Simulation summary

| crystal | symmetry | case | functional | remark | cell volume per atom [Å3/atom] | experimental value |
|---|---|---|---|---|---|---|
| NbMoSe2Te2 | P-6m2 | - | rev-vdW-DF2 | - | 23.3 | - |
| K2Te | Fm-3m | - | PET-MAD-S 1.6 (machine-learned potential) | - | 45.2 | volume = 45.15 Å³/atom (diffraction) |
| NaZnAs (sodium zinc arsenide) | P4/nmm | ε_biax = +2.25% in the (001) plane | r²SCAN | - | 20.8 | - |
| Ba₂SnTiO₆ (barium tin titanium oxide) | Fm-3m | - | GGA-PBE | - | 13.8 | - |
| Cd₆Hg₂MgZnTe₁₀ | Pm | ε_biax = -2% in the (001) plane | GGA-PBE | - | 34.6 | - |
| zinc metavanadate | C2 | ε_biax = +1.6% in the (001) plane | GGA-PBE | doubtful: this method may have relaxed the cell to another structure than the given one | 14.6 | - |
| Li₃InN₂ (lithium indium nitride) | I4₁/amd | - | GGA-PBE | - | 12.4 | - |
| ordered Ge₀.₅Si₀.₅O₂ | P2₁/c | ε_biax = -2.4% in the (010) plane | GGA-PBE | - | 8.7 | - |
| Cd4P6ICl | C2 | +1.6% biaxial strain in the (010) plane | GGA-PBE | - | 24.5 | - |
| WMoIrAg | Pmm2 | +1.6% uniaxial strain along [100] | PET-OMat-S (machine-learned potential) | - | 15.7 | - |
| B2 CoAl | Pm-3m | - | revPBE | - | 11.9 | - |
| W2MoGe3Si3 | Cm | +1.5% biaxial strain in the (001) plane | SevenNet-l3i5 (machine-learned potential) | - | 14.8 | - |
| GaB₃SbAs₃ | R3m | - | GGA-PBEsol | - | 16.8 | - |
| VCoAg intermetallic | Imm2 | ε_biax = +3% in the (001) plane | GGA-PBE | doubtful | 14.3 | - |
| ordered Hf₀.₇₅Ti₀.₂₅N | Pm-3m | - | GGA-PBEsol | - | 10.9 | - |
| SnGe₅ (tin germanide) | C2/m | ε_biax = -1% in the (001) plane | PET-MAD-S 1.6 (machine-learned potential) | - | 24.6 | - |